Task: estimate the HSE06 result for InGaNAs [Pmm2] (remark: doubtful: it includes the strain energy of another functional's geometry).
Answer: energy of formation -0.03 eV per atom

Q: What does AM05 give for NaCu7O4 [C2/m]?
A: The hole mass (harmonic mean over directions) is 1.043 m_e.

Q: What does HSE06 give for Ga8N4P2SbAs [Cm]?
A: The density of states within about 0.4 eV of the Fermi level is 0.076 states/eV per atom.

Task: estimate the HSE06 result for silver chloride [R3m, no. 160].
Answer: mean electron mass 0.34 electron masses
Measurements on AgCl (Fm-3m) find an electron mass of 0.3988 m_e (cyclotron resonance).

Task: estimate the HSE06 result for chalcopyrite zinc tin antimonide (+0.8% [110] uniaxial strain).
Answer: volume 31.8 Å³ per atom

Task: estimate the PET-OMat-S (machine-learned potential) result for Mg5Hg2Se7 [R3m, no. 160].
Answer: bulk modulus 44 GPa

Q: What does HSE06 give for Sr2NiAg [P63/mmc, no. 194]?
A: The volume is 33.6 Å³ per atom.

Q: What does GGA-PBEsol give for Ca3Cu2O5 [Immm, no. 71] (-0.5% equibiaxial strain in (010))?
A: The density of states within about 0.2 eV of the Fermi level is 0.226 states/eV per atom, the energy relative to the unstrained cell is 0.583 meV/atom and the mean in-plane stress, positive in tension is -1.185 GPa.